compound	symmetry	case	lab value	theory	remark	result
CdI2-type SiS2	-	-1% uniaxial strain along [11-20]	unstrained SiS2 (bulk chain structure of edge-sharing tetrahedra, Ibam): highest zone-centre phonon = 630 cm⁻¹ (Raman)	PBEsol+D3(BJ)	without LO-TO splitting	top optical phonon 590 cm-1
LiCuAl2Se4	I-42m, No. 121	-	-	PET-OMat-S (machine-learned potential)	-	energy of formation -0.84 eV/atom
Cd6ZnS7	R3m, No. 160	-	-	PET-OMat-S (machine-learned potential)	-	lowest optical phonon at the zone centre (negative if imaginary) 23.48 cm⁻¹; mean lattice thermal conductivity at 300 K 7.838 W/(m K); lattice thermal conductivity across the c axis at 300 K 7.699 W/(m K); lattice thermal conductivity along the c axis at 300 K 8.116 W/(m K); mean lattice thermal conductivity at 300 K with a single isotope of each element 8.080 W/(m K)
Zr6Ga2Al	P-62m, No. 189	-	-	DFT-PBEsol	-	volume 20.3 Å³/atom
SrPdH4	Immm, No. 71	-	-	hybrid DFT (HSE06)	-	theoretical smallest direct gap 3.292 eV; hole mass (harmonic mean over directions) 0.613 m_e; shear modulus (Hill average) 16.14 GPa; Young's modulus (Hill average) 42.29 GPa; Poisson's ratio (Hill average) 0.310; longitudinal speed of sound in a polycrystal 3.650 km/s
full-Heusler TiFe2Sn	-	-	-	HSEsol	-	theoretical smallest direct gap 1.528 eV
Ca3PbO5	P-43m, No. 215	-	-	DFT (r2SCAN)	-	density 4.606 g/cm³; mean distance to the nearest neighbour 2.211 Å; lattice constant a 5.276 Å; mean distance from the Pb site to its 4 nearest neighbours 2.053 Å
CdHg3ZnTe5	Imm2, No. 44	at 2 GPa	-	Stillinger-Weber (force field)	-	volume 31.3 Å³/atom
In2GaN3	Imm2, No. 44	-	-	PET-OMAD-S (machine-learned potential)	-	mean lattice thermal conductivity at 300 K 57.12 W/(m K); mean lattice thermal conductivity at 300 K with a single isotope of each element 58.53 W/(m K)
Ba4BiAsO8	Cmmm	+0.75% uniaxial strain along [100]	-	DFT-PBEsol	-	energy relative to the unstrained cell 0.348 meV/atom; uniaxial stress, positive in tension 0.904 GPa
TiIr5	Cmmm	-	-	DFT-PBEsol	-	density of states within about 0.2 eV of the Fermi level 0.809 states/eV per atom; shear modulus (Hill average) 210.7 GPa; Young's modulus (Hill average) 524.7 GPa; Poisson's ratio (Hill average) 0.245; longitudinal speed of sound in a polycrystal 5.611 km/s; transverse speed of sound in a polycrystal 3.261 km/s
Zn5SSe4	R3m, No. 160	+1.2% biaxial strain in the (11-20) plane	ZnS0.2Se0.8 (P63mc): band gap = 2.84 eV (nanostructure, UV-vis absorption edge)	DFT-PBEsol	-	theoretical band gap 1.13 eV
CrCdInF6	P312, No. 149	on the lattice of MoCdInF6	-	DFT (r2SCAN)	-	lowest optical phonon at the zone centre (negative if imaginary) 39.31 cm⁻¹
CsYSnCl6	P312, No. 149	-1.5% biaxial strain in the (0001) plane	-	PET-OMAD-S (machine-learned potential)	-	energy relative to the unstrained cell 1.296 meV/atom; mean in-plane stress, positive in tension -0.368 GPa
Ca4La2AlInO2	I4/mmm, No. 139	-	-	vdW-DF-C09	-	energy of formation -1.55 eV/atom
MgZrPdGa	F-43m	-	-	PET-OMat-S (machine-learned potential)	-	lowest optical phonon at the zone centre (negative if imaginary) 94.04 cm⁻¹